DFT results

orthorhombic MgFeCrO₄ in Imma, #74
functional: PBE
ΔEf: -2.0 eV per atom

hexagonal CrBe₄Al in P6₃mc, #186
functional: PBEsol
ΔEf: -0.1 eV per atom

monoclinic Sc₂Co₃Si₅ in C2/c, #15
functional: r²SCAN
remark: the magnetic order is undecided
largest atomic magnetic moment: 0.49 μB
magnetization: 0.00 T
Fermi-level spin polarization magnitude: 0.0 %
magnetic energy difference ΔE = E_other − EFM (lowest-energy other order): -3 meV per magnetic atom

cubic MgNiGe in F4̄3m, #216
functional: r²SCAN
volume: 16 Å^3/atom
experimental value: MgNiGe (Pnma): volume 15.25 Å³/atom (293 K, diffraction)